First-principles data

Formula, Space group, Case, Theory, Remark, Highest zone-center phonon frequency [cm⁻¹], measured
Pb2Cd3SeTe4, I4mm, -, MACE-MPA-0 (machine-learned potential), without LO-TO splitting, 149, -
In2Tl2Al3P7, R3m, -, SevenNet-0 (machine-learned potential), without LO-TO splitting, 413, -
Sr2Sc2O5, #12, -, MACE-MPA-0 (machine-learned potential), without LO-TO splitting, 573, -
AgMnF3, #221, -, PET-OMat-S (machine-learned potential), without LO-TO splitting, 439, -
Zr5Ru4In, #123, -, DFT-PBEsol, without LO-TO splitting, 268, -
CaLa5S8, #82, -, PET-OMat-S (machine-learned potential), without LO-TO splitting, 266, -
Cs3AsO2S2, Imm2, -, PET-MAD-S 1.6 (machine-learned potential), without LO-TO splitting, 804, -
Y3CuS6, #2, -, MACE-MPA-0 (machine-learned potential), without LO-TO splitting, 339, -
PtPd3Ni4, #139, -, EAM (force field), without LO-TO splitting, 256, -
Sc5P4Se, #71, -, SevenNet-l3i5 (machine-learned potential), without LO-TO splitting, 285, -
C4H5N3O2, #1, at 1.5 GPa, rVV10, doubtful: it relaxed to a cell whose proportions differ from the given one's by over 8%; without LO-TO splitting, 3160, -
rhombohedral KNbO3, #160, -1% biaxial strain in the (10-10) plane, DFT-PBEsol, without LO-TO splitting, 583, unstrained KNbO3 (R3m): highest zone-centre phonon 600 cm⁻¹ (A1(TO) frequency)
Sr4SnS5, #87, -, PET-MAD-S 1.6 (machine-learned potential), without LO-TO splitting, 230, -
Sc4TiMnPt6, P-3m1, -, PET-OMat-S (machine-learned potential), without LO-TO splitting, 323, -
Sn7S2SeTe4, #160, -, SevenNet-l3i5 (machine-learned potential), without LO-TO splitting, 189, -
AlB5N4P2, #187, -, GFN1-xTB (tight binding), without LO-TO splitting, 1300, -
Zr4AsP3, #221, -, DFT-r2SCAN, without LO-TO splitting, 317, -
Zr5Ni2Ag, #115, -, SevenNet-0 (machine-learned potential), without LO-TO splitting, 245, -
Ca2AuGe2, C2/m, -, MACE-MPA-0 (machine-learned potential), without LO-TO splitting, 206, -
LuNi2 Laves phase, -, -, optPBE-vdW, without LO-TO splitting, 275, -
Sc4IrCo3, #123, -, SevenNet-l3i5 (machine-learned potential), without LO-TO splitting, 296, -
Ca2SiO4, #11, -, MACE-MPA-0+D3(BJ) (machine-learned potential), without LO-TO splitting, 913, -
Y2TiMoCSi2, Cm, -, PET-OMat-S (machine-learned potential), without LO-TO splitting, 668, -
MnFe8Pt3, #47, -, DFT-PBEsol, not the ground state; without LO-TO splitting, 293, -
PS3F, Pc, -, PET-MAD-S 1.6+D3(BJ) (machine-learned potential), without LO-TO splitting, 849, -
RbPb2F5, #139, -, r2SCAN+rVV10, without LO-TO splitting, 363, -
Zr3PtPdNiSi3, P-62m, -, MACE-MPA-0 (machine-learned potential), without LO-TO splitting, 300, -
Ga4Al2P3As3, #6, -, PET-OMat-S (machine-learned potential), without LO-TO splitting, 418, -
Ba2CN2H2, #164, -, DFT-PBEsol, without LO-TO splitting, 2053, -
Sc2FeAl4Ga2, I4/mmm, -, SevenNet-l3i5 (machine-learned potential), without LO-TO splitting, 362, -
C20H14N2O8, #2, -, SevenNet-l3i5+D3(BJ) (machine-learned potential), without LO-TO splitting, 3138, -
PbHgSeTe, #10, -, PET-OMat-S (machine-learned potential), without LO-TO splitting, 136, -